Calculated properties

1. TiCu₂ (Cmcm): r2SCAN lattice parameter a 7.918 angstrom, unit-cell parameter b 4.523 angstrom, c-axis lattice parameter 4.376 angstrom, theoretical density 7.415 g/cm³, avg. NN distance r_NN 2.561 angstrom, minimum first-shell distance around Ti 2.564 angstrom
2. CoPt₇Ge₄ (Pm): PBEsol lattice parameter a 5.657 angstrom, unit-cell parameter b 3.999 angstrom, c-axis lattice parameter 7.794 angstrom, theoretical density 16.15 g/cm³, avg. NN distance r_NN 2.476 angstrom, conventional unit-cell parameter β 90.66 degrees
3. LaNi (Cmcm), biaxially strained by +2% in the (001) plane: r2SCAN lattice parameter a 3.899 angstrom, unit-cell parameter b 11.22 angstrom, c-axis lattice parameter 4.214 angstrom, theoretical density 7.116 g/cm³, avg. NN distance r_NN 2.797 angstrom, minimum first-shell distance around La 2.952 angstrom; vs lab value: LaNi (Cmcm): a = 3.907, b = 10.81, c = 4.396 Å (on the paper's own axes)
4. Sr₂AuSb (Fm3̄m): r2SCAN lattice parameter a 7.890 angstrom, theoretical density 6.681 g/cm³, avg. NN distance r_NN 3.416 angstrom